Lu₃LaAs₄ in Cmmm
functional: AM05
remark: doubtful: it includes the strain energy of another functional's geometry
energy of formation: -1.45 eV/atom

Lu₂Si₂S₇ in C2/m
functional: DFT-r2SCAN
volume: 23.6 Å³/atom

X2-Y2SiO5 in C2/c, +1% biaxial strain in the (001) plane
functional: r²SCANh
computed smallest direct gap: 6.197 eV
measured: unstrained Y2SiO5 (C2/c): optical gap = 6.69 eV (8 K)

Zn₂Pt₂Sm in P4/mmm
functional: mTASK
computed band gap: 0.00 eV

ordered KAl₀.₅Ga₀.₅Se₂ in C2, C2 chemical order, 100% hetero-pairs
functional: DFT-HSE06
lattice constant a: 8.462 Å
lattice constant b: 11.03 Å
lattice constant c: 6.208 Å
density: 3.274 g/cm³
mean distance to the nearest neighbour: 2.639 Å

C₄H₅N₃O₂ in P1, at p = 6 GPa
functional: vdW-DF-cx
remark: doubtful
mean electron mass: 2.19 m_e

GaTa₂C in R3̄m
functional: DFT-HSE06
lowest optical phonon at the zone centre (negative if imaginary): 109.3 cm⁻¹

C₃H₁₂GaN in R3m
functional: HSE06+D3
remark: without LO-TO splitting
top optical phonon: 3150 cm-1